We ran DFT-r2SCAN on MgPd₂Sn (Fm3̄m, No. 225) and found that its mass density is 8.841 g/cc, its mean nearest-neighbour distance is 2.789 Å, its unit cell dimension a is 6.442 Å and its average distance from the Mg site to its 8 nearest neighbors is 2.789 Å.
When AuLa₂Si₂Zn (P6̄m2, No. 187) is calculated with DFT-PBEsol (remark: without LO-TO splitting), the maximum zone-center phonon frequency (no LO-TO splitting) is 308 cm⁻¹.
We ran DFT-PBEsol on CaPt₂Y (P4/mmm, No. 123) (remark: without LO-TO splitting) and found that its maximum zone-center phonon frequency (no LO-TO splitting) is 237 cm⁻¹.
When Ba2LaBiO6 (C2/m) (-1.5% uniaxial strain along [010]) is calculated with HSE12, the average volume per atom is 16.7 A^3/atom.
We ran DFT-PBEsol on Hg2Zn2Se3Te (Cm) (+2.4% biaxial strain in the (001) plane, other dimensions held) and found that its strain energy is 11.03 meV per atom and its mean in-plane stress σ∥ (positive = tensile) is 2.602 GPa.
We ran r2SCAN+D3(BJ) on S₆Sn₂Ti (P3̄1m, No. 162) and found that its frequency of the lowest Γ-point optical mode (negative values denote imaginary frequencies) is -71.80 cm⁻¹.
When ordered In₀.₂₅Ga₀.₂₅Al₀.₅P (P4̄2m, No. 111) is calculated with DFT (LDA), the calculated band-gap energy is 1.45 eV.
When LiNbO₆Sc₂ (R3, No. 146) (+4.5% biaxial strain in the (0001) plane) is calculated with HSE06+BSE, the ground-state direct-exciton binding energy is 1.003 eV, the optical gap (lowest bright exciton) is 4.442 eV and the refractive index at 589 nm including excitonic effects is 2.205.
We ran SevenNet-l3i5 (machine-learned potential) on D03 Fe3Ga (Fm-3m) (+4.5% shear strain between [001] and [110]) (remark: without LO-TO splitting) and found that its maximum zone-center phonon frequency (no LO-TO splitting) is 259 cm⁻¹.
When ScAgAu (I4mm) is calculated with AM05, the calculated band-gap energy is 0.00 eV.
We ran EAM (force field) on Ti8Mo2NiPt (I4/mmm) (+0.75% biaxial strain in the (100) plane) and found that its frequency of the lowest Γ-point optical mode (negative values denote imaginary frequencies) is 58.31 cm⁻¹.
When Hf6Ag5Au (Cmm2) is calculated with DFT-PBEsol, the average volume per atom is 18.8 A^3/atom.
We ran DFT-r2SCAN on Ag₄InLa₂Zn₃ (Amm2, No. 38) and found that its formation energy is -0.28 eV atom⁻¹.
We ran DFT-PBEsol on Rh4SiP (R-3m) and found that its bulk resistivity at room temperature is 6.3 μΩ-cm.
We ran PBEsol+U on Ir₃LaPt₂ (P6/mmm, No. 191) and found that its average volume per atom is 17.7 A^3/atom.
We ran LAK on CrB-type BV (-1.6% uniaxial strain along [010]) and found that its average volume per atom is 9.1 A^3/atom. As measured, unstrained BV (Cmcm) has a volume of 9.43 Å³/atom (diffraction).
We ran DFT (LDA) on Fe₂MnPt (I4/mmm, No. 139) (remark: not the ground state) and found that its magnetization M is 2.01 μB/atom.
When Gd₂MnNi₂ (Immm, No. 71) is calculated with DFT-PBEsol, the magnetization M is 2.31 μB/atom.
When Al₂P (P3̄m1, No. 164) is calculated with r2SCAN+rVV10, the density of states within about 0.2 eV of the Fermi energy is 0.359 states/eV per atom.
When AlCoTa (Imma, No. 74) is calculated with MACE-MPA-0 (machine-learned potential), the formation energy is -0.41 eV atom⁻¹.
We ran PBEsol+U on LiO₄SbZn (I4̄, No. 82) (remark: without LO-TO splitting) and found that its maximum zone-center phonon frequency (no LO-TO splitting) is 723 cm⁻¹.
When F₆MnV (R3̄, No. 148) is calculated with PET-OMat-S (machine-learned potential) (remark: without LO-TO splitting), the maximum zone-center phonon frequency (no LO-TO splitting) is 575 cm⁻¹.
When HfS₃Te₃TiZr (P1, No. 1) is calculated with DFT (LDA), the density of states within about 0.4 eV of the Fermi energy is 0.338 states/eV per atom.
We ran DFT-PBEsol on Ag₂Se₃Si (P2₁/c, No. 14) (-3.6% uniaxial strain along [010]) (remark: without LO-TO splitting) and found that its maximum zone-center phonon frequency (no LO-TO splitting) is 447 cm⁻¹.